[GW (G0W0@LDA)] ZrO2 (P4_2/nmc, #137), ε_[100] = +0.8%, uniaxial: theoretical band gap = 5.71 eV; vs lab value: unstrained ZrO2 (tetragonal, P42/nmc): band gap = 5.8 eV
[r2SCAN+D3(BJ)-ATM] TaZrCN (P3m1, #156), ε_[1-100] = -1.2%, uniaxial: theoretical band gap = 0.00 eV
[PBE] NaLiBi2O6 (R3, #146), lattice parameters set to NaLiNb2O6 values: theoretical band gap = 1.54 eV
[GW (G0W0@PBE)] Zr3HfO8 (P-4m2, #115), (001)-plane biaxial strain: +0.75%: theoretical band gap = 5.51 eV
[PBEsol] AgCu4 (C2/m, #12), (100)-plane biaxial strain: -1%: theoretical band gap = 0.00 eV
[PBE] K3Au3Sb2 (R-3m, #166), ε_[0001] = -0.75%, uniaxial: theoretical band gap = 1.08 eV
[PBEsol] Si4Ge3C (P-43m), +1% biaxial strain in the (111) plane: theoretical band gap = 0.00 eV
[WC] In2SeS (R3m, #160), shear strain of +3.38% between the [1-100] and [0001] directions: theoretical band gap = 0.35 eV
[PBE] Ti2Sn (P63/mmc), +1% biaxial strain in the (0001) plane: theoretical band gap = 0.00 eV
[r2SCAN] HfTiC2 (C2/m), +3.6% biaxial strain in the (100) plane, other dimensions held: theoretical band gap = 0.00 eV
[HSEsol] 2H-WTe2: theoretical band gap = 1.24 eV; vs lab value: WTe2 (1T', 6-layer polytype): band gap = 0.06 eV (quantum spin Hall monolayer on bilayer graphene/6H-SiC, scanning tunneling spectroscopy)
[PBE0@PBE] Ge3Si13 (Pm, #6), +1.5% (001) biaxial strain, out-of-plane dimension fixed: theoretical band gap = 1.75 eV
[PBE0@PBE] InGaAl2P4 (P-4m2, #115): theoretical band gap = 2.94 eV
[PBE+D3(BJ)] NbVSe4 (P-6m2, #187): theoretical band gap = 0.00 eV
[LDA] ScBSb2 (Pmma, #51), lattice parameters set to AlBSb2 values (remark: doubtful: it relaxed to a cell whose proportions differ from the given one's by over 8%): theoretical band gap = 0.00 eV
[LAK] CoRu (Cmme, #67), lattice parameters set to CoFe values: theoretical band gap = 0.00 eV
[PW91] AlW (Cmm2, #35): theoretical band gap = 0.00 eV
[RPBE] BiFeS3 (R3m, #160): theoretical band gap = 0.00 eV
[HSE06@PBE] Ruddlesden-Popper Sr2ZrO4, ε_[110] = -0.5%, uniaxial: theoretical band gap = 5.16 eV
[PBEsol] 4H-SiC (P6_3mc, #186): theoretical band gap = 2.11 eV; vs lab value: band gap = 3.2 eV (4H, 300 K)
[HSE06@PBE] MgCd2Te3 (P3m1): theoretical band gap = 1.78 eV
[HSEsol] Cs2PtCl6 (Fm-3m, #225), ε_[001] = -1.5%, uniaxial: theoretical band gap = 3.40 eV; vs lab value: unstrained Cs2PtCl6 (Fm-3m): optical gap = 2.16 eV (powder)
[PBE] Cd2SSe (Cm): theoretical band gap = 0.86 eV
[GW (G0W0@PBE)] TlI (F-43m, #216): theoretical band gap = 4.24 eV; vs lab value: TlI (Cmcm): band gap = 2.8 eV